Experiment gives BiTlS2 (R-3m) a volume of 26.59 Å³/atom (295 K, diffraction). Calculations on BiTlS2 (R-3m) with r2SCAN yield a V/N of 27.3 A^3/atom. Calculations on NiPtFe2 (I4/mmm) with LAK yield a net magnetization of 1.75 Bohr magnetons per atom.